Within rSCAN, ordered Mg₀.₅Zn₀.₅WO₄ [P2, no. 3] is found to have a cell volume per atom of 11 Å3/atom.
Within r2SCAN+D3(BJ), C₇H₁₁NO₅ [P1̄, no. 2] (+2% strain along [010], no Poisson relaxation) (remark: doubtful) is found to have a hole conductivity effective mass (directional harmonic mean) of 6.835 mₑ.
C₁₈H₁₂ [C2/c, no. 15] (pressure: 2 GPa) was studied in HSE06+D3, where its a equals 21.99 Å, its b-axis lattice constant equals 5.816 Å, its unit-cell parameter c equals 7.983 Å, its ρ_calc equals 1.497 g cm⁻³, its average nearest-neighbor distance equals 1.145 Å and its shortest C–neighbor distance in the first coordination shell equals 1.077 Å. In the lab, C18H12 (C2/c) shows b = 6.196 Å (X-ray diffraction, on the paper's own axes).
Within HSE12, Tl2CuMnCl6 [C2/m] (spins up-up-down) (remark: doubtful) is found to have a calculated band-gap energy of 0.9 eV.
Within DFT-PBEsol, Cd₂AlNS₂ [Cmc2₁, no. 36] is found to have an electron effective mass of 0.18 mₑ.
Within DFT-PBEsol, Mn₂Pt₂PdNi [P4mm, no. 99] is found to have a N(E) within ~0.2 eV of EF of 1.143 states/eV per atom, a spin polarization near the Fermi level of 20.01 %, a max. atomic spin moment ms of 3.669 μ_B, a MAE per atom (> 0 for easy axis) of 0.513 meV/atom, a MAE density (easy axis if positive) of 5.999 MJ/m³ and an orbital part of the moment on the most strongly magnetic element of 0.037 μ_B.
Hf₃B₂ [P4/mbm, no. 127] was studied in optB88-vdW, where its N(E) within ~0.2 eV of EF equals 0.946 states/eV per atom.
Within WC, Ag₂CuAl [P4/mmm, no. 123] is found to have a N(E) within ~0.2 eV of EF of 0.292 states/eV per atom and a Fermi velocity averaged over the Fermi surface of 11.29 10⁵ m/s.
Fe4PtPd [F-43m] (-1% uniaxial strain along [001]) was studied in MACE-MPA-0 (machine-learned potential), where its E_strained − E_unstrained equals 0.735 meV/atom and its stress along the uniaxial loading direction (positive for tension) equals -1.808 GPa.
C₆H₁₀N₂O₄ [Ibam, no. 72] (pressure: 4.5 GPa) was studied in r2SCAN+D3(BJ), where its maximum first-shell bond length around hydrogen equals 1.079 Å and its volume strain εV equals -10.73 %.
Al₃CoNi [P3m1, no. 156] was studied in DFT (LDA), where its cell volume per atom equals 13 Å3/atom.
InGaP2 [P3m1] was studied in DFT (LDA), where its calculated band-gap energy equals 0.6 eV. In the lab, InGaP2 (alloy, F-43m) shows a band gap of 1.9 eV (295 K).
Ta₄SnC₂Se [P6̄m2, no. 187] was studied in WC (remark: doubtful: it includes the strain energy of another functional's geometry), where its E_form equals -0.5 eV atom⁻¹.
Within DFT-PBEsol, ZnPtF₆ [P3̄1c, no. 163] is found to have a VRH shear modulus G of 26.07 GPa, a VRH Young's modulus of 65.91 GPa, a C11 of 65.51 GPa, a C12 of 26.06 GPa and a C13 of 39.00 GPa.
Within DFT-r2SCAN, ordered In₀.₇₅Al₀.₂₅P₀.₅Sb₀.₅ [Amm2, no. 38] is found to have an energy relative to the Fmm2 ordering of 3.186 meV/atom.
Within DFT-r2SCAN, HfTiIr2Co2Ga2 [P-4m2] (on the lattice of HfMnIr2Co2Ga2) is found to have a N(E) within ~0.2 eV of EF of 0.273 states/eV per atom, a spin polarization near the Fermi level of 92.74 %, a max. atomic spin moment ms of 1.252 μ_B and an orbital part of the moment on the most strongly magnetic element of 0.016 μ_B.